1. cubic Nb [Fd3̄m]: PBEsol cell volume per atom 18.2 Å^3/atom [measured: Nb (Im-3m): volume = 18.56 Å³/atom (diffraction)]